Simulation summary

Compound, Symmetry, System, observed, Functional, Remark, Result
Pb2ZnSSe2, P3m1, -, -, PBEsol, -, V/N 30.0 Å3/atom
rubidium gallium hydride Rb₃GaH₆, Fm3̄m, -, -, DSH, -, calculated minimum vertical band gap 4.746 eV
Cu₂ScLaO₂Te₂, P4mm, -, -, PBEsol, without LO-TO splitting, maximum zone-center phonon frequency (no LO-TO splitting) 448 cm-1
Mg₂Sc₂Ni intermetallic, I4/mmm, -1% biaxial strain parallel to (001), -, PBEsol, -, softest optical mode frequency at q = 0 (negative if unstable) 118.4 cm-1
Ni₂V₂CaBaSb₄, C222, -, -, PBEsol, -, mixing energy relative to BaVNiSb₂ and CaVNiSb₂ in the I4̄m2 structure 15.71 meV per atom; isotropic Poisson ratio (VRH) 0.346; polycrystalline longitudinal sound velocity 3.610 km/s; polycrystalline shear wave velocity 1.750 km/s; Debye temperature from elastic constants 207.0 K
Ir₂RhAl₃ intermetallic, Cmmm, +2% biaxial strain parallel to (001), -, HSE06, -, softest optical mode frequency at q = 0 (negative if unstable) 110.2 cm-1
magnesium potassium indium sulfide Mg₂KInS₄, I4̄2m, with the lattice vectors of Mg₂AgInS₄, -, HISS, -, calculated minimum vertical band gap 4.402 eV
Zn₅CdSe₃Te₃, P3m1, -, -, PET-OMAD-S (machine-learned potential), -, B_0 52 GPa
Nb5Fe, P4/mmm, +0.8% biaxial strain in the (001) plane, -, PBEsol, -, softest optical mode frequency at q = 0 (negative if unstable) 62.55 cm-1
MoO₂I₂, C2/c, -, -, r2SCAN+rVV10, -, mean distance between the I site and its first-shell neighbors 2.706 Å
TeS₂, R3̄m, -, -, HLE17, -, calculated band gap E_g 0.76 eV
potassium barium tantalum oxide KBa₂TaO₅, Immm, -, -, r2SCAN, -, V/N 17.5 Å3/atom
Mg2GeO4, I-42m, -, Mg2GeO4 (Pnma): bulk modulus 120 GPa (Brillouin spectroscopy), MACE-MPA-0 (machine-learned potential), -, B_0 78 GPa
Nb₂TiSi₂C₅, R3m, -, -, r2SCAN-L, -, V/N 12.5 Å3/atom
Pb₃Mg₂S₃Se₂, R3̄m, -, -, HSE06, -, calculated minimum vertical band gap 1.381 eV
lanthanum rhodium nickel phosphide LaRhNiP₂, I4̄m2, -, -, HSE06, -, heat of formation -1.14 eV atom⁻¹